At the r2SCAN level, monoclinic AlNi2La2 in C2/c, monoclinic shows a volume per atom of 21 Å3/atom.
At the r2SCAN level, Sc2AgGa2 in P4/mbm shows a volume per atom of 19 Å3/atom.
According to r²SCAN+rVV10, trigonal IrLiKBr6 in P-31c, trigonal has a volume per atom of 30 Å3/atom.
At the r2SCAN level, tetragonal NiNb4Si in I422, tetragonal shows a volume per atom of 16 Å3/atom.
At the r²SCAN+rVV10 level, La4SiAs2S in P2/m shows a volume per atom of 29 Å3/atom.
Measurements on C8H16N2O12Se2V2 (P-1) find a volume of 10.04 Å³/atom (100 K, diffraction). At the r²SCAN+rVV10 level, triclinic C8H16N2O12Se2V2 in P-1, triclinic shows a volume per atom of 10 Å3/atom.
According to r2SCAN, trigonal Zn2EuCaGe2 in P-3m1, trigonal has a volume per atom of 22 Å3/atom.
According to r2SCAN, orthorhombic Ga2Rh2Sr3 in Pbcm, orthorhombic has a volume per atom of 25 Å3/atom.
According to r²SCAN+rVV10, trigonal CdCuCsCl6 in P312, trigonal has a volume per atom of 31 Å3/atom.
Experimentally, Ni2EuP2 (I4/mmm) has a volume of 14.68 Å³/atom (diffraction). At the r2SCAN level, tetragonal Ni2EuP2 in I4/mmm, tetragonal shows a volume per atom of 15 Å3/atom.
According to r²SCAN+rVV10, orthorhombic Bi2MgBa2 in Cmc21, orthorhombic has a volume per atom of 40 Å3/atom.
At the r2SCAN level, monoclinic CrSc2Rb3S6 in C2/m, monoclinic shows a volume per atom of 23 Å3/atom.
At the r²SCAN+U level, monoclinic NpTl2Cl6 in P21/c, monoclinic shows a volume per atom of 33 Å3/atom.
At the r2SCAN level, cubic SnGaZr6 in Pm-3, cubic shows a volume per atom of 22 Å3/atom.
According to r2SCAN, MgZr6In in P4/mmm has a volume per atom of 22 Å3/atom.
At the r2SCAN level, AuTiS2 in R-3m shows a volume per atom of 19 Å3/atom.
At the r2SCAN level, tetragonal ordered CaIn2.5Ga0.5 in I4/mmm, tetragonal shows a volume per atom of 25 Å3/atom.
According to r2SCAN, Hf4Ru2In5 in P2/m has a volume per atom of 21 Å3/atom.
At the r2SCAN level, tetragonal Cu3IrMg4 in P4/mmm, tetragonal shows a volume per atom of 15 Å3/atom.
At the r2SCAN level, ScNiIrSi2 in I-4m2 shows a volume per atom of 15 Å3/atom.
At the r²SCAN+rVV10 level, rhombohedral Sn2AgSeS3 in R-3m, rhombohedral shows a volume per atom of 24 Å3/atom.
At the r2SCAN level, orthorhombic Cu3Gd2TlS5 in Cmcm, orthorhombic shows a volume per atom of 21 Å3/atom.
According to r²SCAN+rVV10, orthorhombic ScMgCsTe3 in Cmcm, orthorhombic has a volume per atom of 35 Å3/atom.
According to r2SCAN, triclinic EuK2Si4O10 in P-1, triclinic has a volume per atom of 16 Å3/atom.